Calculated properties

Task: estimate the BEEF-vdW result for cubic perovskite thallium manganese chloride.
Answer: formation enthalpy -1.3 eV/atom

Task: estimate the revPBE+D3 result for CeOs₄P₁₂ (space group Im3̄, #204).
Answer: cell length a 7.992 angstrom
In experiments on it, a = 8.063 Å (filled skutterudite, LaFe4P12 type).

Q: What does vdW-DF2 give for kesterite copper zinc germanium sulfide (space group I4̄, #82)?
A: The cell length a is 5.535 angstrom and the c-axis lattice parameter is 10.958 angstrom.
Experimentally, it has a = 5.342, c = 10.51 Å (X-ray diffraction).

Q: What does r²SCAN+D3 give for B1 rubidium iodide?
A: The cell length a is 7.327 angstrom.
As measured, RbI (Fm-3m) has a = 7.342 Å (NaCl structure, 300 K).

Q: What does optB88-vdW give for beta-lead fluoride?
A: The formation enthalpy is -2.5 eV/atom.
When PbF2 (Fm-3m) is measured, the formation enthalpy is -161.6 kcal/mol (β, 298 K).

Q: What does r²SCAN+D4 give for NaVSi2O6 (space group C2/c)?
A: The C33 is 290 GPa, the C44 is 69.0 GPa and the C66 is 101 GPa.

Q: What does PBE+U give for Fe3Al2Si3O12 (space group Ia-3d)?
A: The local spin moment on Fe is 3.54 μB.

Task: estimate the vdW-DF-cx result for cadmium arsenide (Cd₃As₂) (space group I4₁/acd, #142).
Answer: mean atomic volume 25 Å3/atom
When it is measured, the volume is 25.36 Å³/atom (100 K, diffraction).